DFT results

Within PET-MAD-S 1.6+D3(BJ) (machine-learned potential), CdCl2 (cadmium(II) chloride) in P-3m1 is found to have a cell volume per atom of 25 Å3/atom. Experimentally, CdCl2 (R-3m) has a volume of 24.94 Å³/atom (diffraction).

Hf2TiGeO8 in P2 (+0.75% strain applied along the [001] axis) was studied in PET-MAD-S 1.6 (machine-learned potential), where its cell volume per atom equals 12 Å3/atom.

LaPtSn in P-62m was studied in rSCAN, where its cell volume per atom equals 24 Å3/atom. Experiment gives LaPtSn (Pnma) a volume of 23.63 Å³/atom (diffraction).

Within SevenNet-0 (machine-learned potential), MgCdGe in I-4m2 (remark: doubtful: it relaxed to a cell whose proportions differ from the given one's by over 8%) is found to have a lowest zone-centre optic mode frequency (negative when imaginary) of 53.47 cm^-1.